Simulation summary

crystal	space group	case	method	remark	result	expt.
Ni2PtAl3	Cmmm	on the lattice of Ni2CuAl3	r2SCAN	without LO-TO splitting	maximum zone-center phonon frequency (no LO-TO splitting) 394 1/cm	-
Sc6AlN7	Immm	(001) in-plane biaxial strain of -0.8%	r2SCAN	without LO-TO splitting	maximum zone-center phonon frequency (no LO-TO splitting) 722 1/cm	-
ordered Mg0.5Cd0.5Te	P-4m2	biaxially strained by +2.4% in the (001) plane, cell otherwise fixed	HSE06	-	calculated lowest direct bandgap 2.097 eV; strain energy 9.155 meV atom⁻¹; average in-plane stress (tensile positive) 1.810 GPa	-
Heusler Co2FeSi	-	-	rSCAN	-	near-Fermi-level density of states (DOS, window half-width ≈ 0.2 eV) 0.211 states/eV per atom; Fermi-surface average of vF 7.760 10⁵ m/s; spin polarization ratio near the Fermi energy 35.91 %; largest atomic spin magnetic moment 3.095 μ_B	ordered moment = 2.6 μB (L2_1 full Heusler, for Fe, 300 K, XMCD at L2)
WO3	Pbcn	+0.5% uniaxial strain along [100]	PBEsol	without LO-TO splitting	maximum zone-center phonon frequency (no LO-TO splitting) 1064 1/cm	-
ordered Sn0.5Si0.5STe	P2_1	-	HSE06+D3(BJ)	-	calculated band gap 1.9 eV	-
Li2Cd2PBi	R3m	-	PBEsol	-	bulk modulus K 46 GPa	-
CsKFeGeTe4	I222	-	PBEsol	-	bulk modulus K 19 GPa	-
AlSb	F-43m	(001) in-plane biaxial strain of -3.6%	HSE06	-	V/N 28 Å^3/atom	unstrained AlSb (F-43m): volume = 28.86 Å³/atom (diffraction)
Rb5AuI4	I4/mmm	-	r2SCAN+D3(BJ)	-	calculated band gap 3.3 eV	-
ordered GaSb0.5P0.5	P-4m2	-	HSE06	-	calculated band gap 0.9 eV	-
MoMnIrNi	Pmmm	-	PBEsol+SOC	doubtful	net spin moment 0.4 Bohr magnetons per atom	-
ordered Zn0.75Cd0.25P2	P1	-	SevenNet-0 (machine-learned potential)	-	E_f -0.2 eV atom⁻¹	-
AgTlTe	Cmcm	-	r2SCAN	-	calculated band gap 0.6 eV	-
Zn5Ga2S8	I-4m2	-	PBEsol	-	V/N 20 Å^3/atom	-
Co2N	Pnnm	+2.4% biaxial strain in the (001) plane	PET-OMAD-S (machine-learned potential)	-	minimum optical phonon frequency ω_min at the Γ point (imaginary modes negative) 154.8 1/cm	-
TiNi2	Cmcm	uniaxially strained by -1% along [010]	r2SCAN+rVV10	doubtful: the average over energy may be far from the value at the Fermi level itself, and can even change the other way	near-Fermi-level density of states (DOS, window half-width ≈ 0.2 eV) 0.857 states/eV per atom	-
Li2ThGeSe2S2	P2/m	-	PBEsol	-	V/N 22 Å^3/atom	-
ordered Ba0.75Ca0.25	Cmmm	-	PBEsol	-	near-Fermi-level density of states (DOS, window half-width ≈ 0.2 eV) 1.229 states/eV per atom; ħω_p (directional average) 2.314 eV; direction-averaged ρλ 30.31 10⁻¹⁶ Ω m²	-
Ga2GeO5	Cmcm	-	PBEsol	-	E_f -1.8 eV atom⁻¹	-
LuSi2TaO8	I-4m2	-	r2SCAN	doubtful: two programs disagree under PBEsol	hole effective mass (harmonic mean over directions) 4.299 mₑ	-
ordered In0.4Al0.6As0.4Sb0.6	R3m	biaxially strained by -4.5% in the (0001) plane, cell otherwise fixed	PBEsol	-	strain energy 53.70 meV atom⁻¹; average in-plane stress (tensile positive) -7.318 GPa	-
B20 PtAl	-	(111) in-plane biaxial strain of -1.6%	SCAN	-	near-Fermi-level density of states (DOS, window half-width ≈ 0.2 eV) 0.180 states/eV per atom	-
BaGa2S2Se2	Cccm	in the BaAl2S2Se2 lattice	PBEsol0	-	calculated band gap 3.9 eV	-
Mn2GaSi	Immm	-	PBEsol	-	V/N 12 Å^3/atom	-
InGa3P3Bi	R3m	-	PBEsol	-	near-Fermi-level density of states (DOS, window half-width ≈ 0.2 eV) 0.372 states/eV per atom	-
Pb3Se4	Pbam	-	r2SCAN-L	-	V/N 31 Å^3/atom	-
Hf2SnPtS8	P3m1	-	r2SCAN	doubtful: it includes the strain energy of another functional's geometry	E_f -1.2 eV atom⁻¹	-
AgCuCdSnSeS3	P1	(010) in-plane biaxial strain of +3%	PET-MAD-S 1.6 (machine-learned potential)	-	strain energy 8.237 meV atom⁻¹; average in-plane stress (tensile positive) 1.896 GPa	-
AlCu	P6/mmm	+1.2% uniaxial strain along [1-100]	PBEsol	doubtful: the k-mesh, or the interpolation on it, may be too coarse; without LO-TO splitting	maximum zone-center phonon frequency (no LO-TO splitting) 360 1/cm	-
ordered NbGe0.25Sn0.75	P-43m	-	r2SCAN	-	V/N 29 Å^3/atom	-
alpha-rhombohedral B	-	under uniaxial strain of +2.25% in the [11-20] direction, other dimensions fixed	r2SCAN	-	avg. NN distance rNN 1.725 angstrom; shortest B nearest-neighbour distance 1.669 angstrom; largest B–ligand distance in the first coordination shell 2.104 angstrom	-